Calculated properties

compound, symmetry, case, expt., method, remark, result
Ti4Ni2O, Fd-3m, -, -, revTPSS, -, spin moment of Ti 0.15 μB; spin moment of Ni 0.09 μB
iridarsenite (iridium diarsenide), -, geometry optimized with r2SCAN, "optical gap = 1.0 eV (arsenopyrite type, powder, 298 K, approximate value, diffuse reflectance)", r2SCANh, -, calculated band gap 1.3 eV
mullite-type BiMn2O5, -, -, band gap = 1.2 eV (approximate value), HSEsol, -, calculated least direct gap 2.90 eV
alpha-dysprosium, -, -, "shear modulus = 25.4 GPa (hcp), Young's modulus = 63.2 GPa (hcp), Poisson's ratio = 0.247 (polycrystal, 295 K), C11 = 74 GPa (295 K, measured values compiled by Hearmon), C12 = 26.16 GPa (α, hcp, single crystal, 298 K, adiabatic), C13 = 21.8 GPa (295 K, measured values compiled by Hearmon)", DFT-PBEsol, -, isotropic shear modulus 26.1 GPa; isotropic Young's modulus 64.9 GPa; isotropic Poisson's ratio 0.244; elastic constant C11 74.4 GPa; elastic constant C12 21.1 GPa; elastic constant C13 25.6 GPa
potassium metaborate, "R-3c, no. 167", -, "a = 12.79, c = 7.33 Å", DFT-r2SCAN, -, lattice constant a 12.755 Å; lattice constant c 7.241 Å
antifluorite Li2S, Fm-3m, -, volume = 15.62 Å³/atom (diffraction), HSEsol, -, volume 15 Å³ per atom
trirutile cobalt(II) antimonate, -, -, -, vdW-DF3-opt2, -, formation energy -1.4 eV per atom
antimony sesquioxide, "Fd-3m, no. 227", -, "a = 11.16 Å (D6_1 (cubic), diffraction)", B3LYP, -, lattice constant a 11.935 Å
CsSbSe2, "P21/c, no. 14", -, volume = 35.65 Å³/atom (diffraction), DFT-PBE, -, volume 38 Å³ per atom
OsAl2, I4/mmm, -, "a = 3.162, c = 8.302 Å (MoSi2 type)", HSEsol, -, lattice constant a 3.135 Å; lattice constant c 8.263 Å
Zn2MoO4(TeO3), "P21, no. 4", geometry optimized with r2SCAN, -, QSGW with the vertex, -, calculated band gap 6.4 eV
gadolinium hexaboride, "Pm-3m, no. 221", -, -, r2SCAN0, -, formation energy -0.5 eV per atom
fluorite-type AuGa2, -, -, -, DFT-PBE, -, formation energy -0.2 eV per atom
potassium cyanide, "Pmmn, no. 59", -, KCN (Fm-3m): formation enthalpy = -26.9 kcal/mol (298 K), BLYP, -, formation energy -0.4 eV per atom
antimony telluride iodide, "C2/m, no. 12", -, -, revPBE, it relaxed far from the starting structure, calculated least direct gap 1.24 eV
C16 Zr2Ni, -, geometry optimized with r2SCAN, "bulk modulus = 119 GPa (CuAl2 (C16) type, extrapolated to 0 K)", RPA, -, bulk modulus 123 GPa